Simulation summary

Within MACE-MPA-0 (machine-learned potential), Mg4SSeTe2 [R3m] is found to have a ΔE_f of -1.08 eV per atom.

RhLaP [No. 109] (-1.6% uniaxial strain along [110]) was studied in r2SCAN+rVV10, where its DOS near E_F (about ±0.2 eV) equals 0.503 states/eV per atom, its total energy per atom referenced to zero strain equals 1.891 meV/atom and its uniaxial stress (tension positive) equals -1.954 GPa.

Within DFT-PBEsol, VInCaF6 [No. 149] (-2.25% uniaxial strain along [0001], other dimensions held) is found to have a total magnetic moment per atom of 0.22 μB/atom.

Measurements on F2 (solid) find a density of 1.9 g/cm³. Within HSE06+D3, F [P63/m] (remark: doubtful: the pseudopotential, basis or grid may have caused an error) is found to have a volumetric mass density of 1.798 g cm⁻³.

ZnLa2Si [No. 225] (on the lattice of La2AgSi) was studied in DFT-PBEsol, where its DOS near E_F (about ±0.2 eV) equals 0.689 states/eV per atom, its mean Fermi speed equals 3.635 10⁵ m/s, its unscreened plasma energy averaged over polarisation directions equals 3.707 eV and its product of resistivity and electron mean free path, averaged over directions equals 18.79 10⁻¹⁶ Ω m².

As measured, unstrained TiO2 (brookite, Pbca) has a band gap of 3.0 eV. Within DFT-PBEsol, brookite TiO2 [No. 61] (+4.5% shear strain between [100] and [001]) is found to have a calculated min. direct gap of 2.352 eV.

When Fe3O4 (Fd-3m) at ambient pressure is measured, the volume is 10.58 Å³/atom (293 K, diffraction). Within DFT (r2SCAN), magnetite (Fe3O4) (at 15 GPa) is found to have an atomic volume of 10.1 A^3/atom.

Within LAK, Pb2CGe [P63mc] is found to have a ΔE_f of 1.02 eV per atom.

Within PET-OMat-S (machine-learned potential), Ga4P2AsSb [P3m1] is found to have an atomic volume of 23.8 A^3/atom.

Within r2SCAN+D3(BJ), SrSbAs2 [No. 12] (remark: doubtful: the gap is so narrow that the bands may be inverted) is found to have a m_e* of 0.30 m_e.

Within DFT-PBEsol, InMn4Nb [No. 216] (remark: without LO-TO splitting) is found to have an ω_max(Γ) of 335 cm^-1.

Within DFT (r2SCAN), GaHfCa [No. 129] is found to have an atomic volume of 25.1 A^3/atom.

In experiments on CH2ClF (P21) at ambient pressure, the volume is 13.39 Å³/atom (30 K, diffraction). CH2ClF [P21] (at 4 GPa) was studied in r2SCAN+D3(BJ), where its atomic volume equals 10.3 A^3/atom.

WV2B6 [P6/mmm] was studied in PET-OMAD-S (machine-learned potential) (remark: without LO-TO splitting), where its ω_max(Γ) equals 987 cm^-1.

Within DFT (r2SCAN), Na2Li2SnO4 [C2/m] is found to have a mean Sn-site bond distance (CN = 6) of 2.108 Å.

Within DFT (r2SCAN), RaP2O6 [No. 162] is found to have a lowest ω_opt(Γ) (< 0 if imaginary) of 89.26 cm^-1, a ⟨ε_∞⟩ of 3.117, a directionally averaged long-wavelength refractive index of 1.766 and a Δn (n_e − n_o) of 0.009.

Within hybrid DFT (HSE06), Cu3Ag5 [No. 123] (-1.5% uniaxial strain along [110]) is found to have an atomic volume of 15.6 A^3/atom.

Within DFT (r2SCAN), SnAg5 [No. 189] (+2% biaxial strain in the (0001) plane, other dimensions held) (remark: doubtful) is found to have a total energy per atom referenced to zero strain of 9.126 meV/atom.

AgAu2Cu2 [No. 15] (+0.75% biaxial strain in the (001) plane) was studied in PET-OMat-S (machine-learned potential), where its lowest ω_opt(Γ) (< 0 if imaginary) equals 34.05 cm^-1.

Pt2La4SiGe5 [No. 42] was studied in hybrid DFT (HSE06), where its atomic volume equals 22.9 A^3/atom.

HgCdMgSeTe2 [No. 1] was studied in DFT-PBEsol (remark: doubtful: it relaxed to a cell whose proportions differ from the given one's by over 8%), where its maximum zone-centre vibrational frequency of the computational cell equals 267.4 cm^-1 and its energy relative to the composition-weighted average of Cd2HgSeTe2 and Mg2HgSeTe2 in their Cm forms equals -7.143 meV/atom.

Within hybrid DFT (HSE06), PbSi7 [Cm] is found to have a calculated min. direct gap of 0.737 eV.

Within DFT (r2SCAN), Al4AuPt5Ca2 [No. 65] is found to have a maximum zone-centre vibrational frequency of the computational cell of 424.5 cm^-1.

Rb2HfCl6 [R-3] was studied in PET-OMat-S (machine-learned potential), where its atomic volume equals 31.5 A^3/atom.